Within r²SCANh, Bi2Sc4O9 (P1) is found to have a low-frequency dielectric constant of 16.

calcium selenide (F-43m, cubic) was studied in r²SCAN+rVV10, where its low-frequency dielectric constant equals 6. Experiment gives CaSe (Fm-3m) a static permittivity of 7.8.

Within r²SCANh, TiSn2O6 (P42/mnm, tetragonal) is found to have a low-frequency dielectric constant of 22.

Within DFT (r2SCAN), Ti3GeO8 (Amm2, orthorhombic) is found to have a low-frequency dielectric constant of 74.

LN-type zinc metastannate was studied in DFT (r2SCAN), where its low-frequency dielectric constant equals 16.

Within HSEsol, Zn2TeSe (P-4m2) is found to have a low-frequency dielectric constant of 10.

CaZrV2O8 (I-4m2, tetragonal) was studied in DFT (r2SCAN), where its low-frequency dielectric constant equals 16.

Within r²SCAN+rVV10, barium zinc fluoride (Cmc21, orthorhombic) is found to have a low-frequency dielectric constant of 11.

Within r²SCANh, barium yttrium oxide (Pnma, orthorhombic) is found to have a low-frequency dielectric constant of 17.

terbium stannate (Fd-3m, cubic) was studied in r²SCANh, where its low-frequency dielectric constant equals 18.

Within hybrid DFT (HSE06), Ba5Ta4O15 (P-3m1, trigonal) is found to have a low-frequency dielectric constant of 43. When Ba5Ta4O15 (P-3m1) is measured, the static permittivity is 28 (powder, microwave resonator).

Within PBE0, Ca2Hf7O16 (R-3, rhombohedral) is found to have a low-frequency dielectric constant of 18.

Within r²SCANh, Y2ZnO4 (Fd-3m, cubic) is found to have a low-frequency dielectric constant of 16.

high-temperature tetragonal niobium oxyphosphate was studied in hybrid DFT (HSE06), where its low-frequency dielectric constant equals 10.

Within DFT (r2SCAN), Al2GeS (I-42d, tetragonal) is found to have a low-frequency dielectric constant of 12.

Within r²SCAN+U, with HSE06's ε∞, Dy2VO5 (P21/c, monoclinic) is found to have a low-frequency dielectric constant of 16.